Calculated properties

- WMo2ReS8 (Pmm2), neutral H interstitial (H_i), 24-atom supercell: PBE+D3(BJ) electronic density of states near the Fermi level (within about 0.4 eV) 0.314 states/eV per atom
- (11-20)-oriented GeSiCSn surface (R3m), 7.5-Å-thick slab: BLYP VBM depth below vacuum 4.2 eV
- HfNbNO3 (P21), (100) surface, 9.9 Å film: r²SCAN mean NN distance 1.975 Å, slab thickness d between the centres of the outermost atoms 9.226 Å, minimum distance between any two atoms 1.845 Å
- (110)-oriented beta-CsCl surface, 4.9-Å-thick slab: HSE06 calculated energy band gap 5.5 eV; vs experiment: bulk CsCl (Pm-3m): band gap = 8.2 eV
- YScAlN3 (P3m1): PBE volume 12 Å3/atom
- (0001)-oriented alpha-Ti surface (P63/mmc), 4.6-Å-thick slab: PBEsol work function Φ 4.3 eV; vs experiment: work function = 4.45 eV ((0001) face)
- (0001)-oriented D019 Ni3Sn surface, 8.4-Å-thick slab: PET-OMat-S (machine-learned potential) surface energy σ 1.4 J m-2
- Tl2TiF6 (P-3m1): PBEsol volume 16 Å3/atom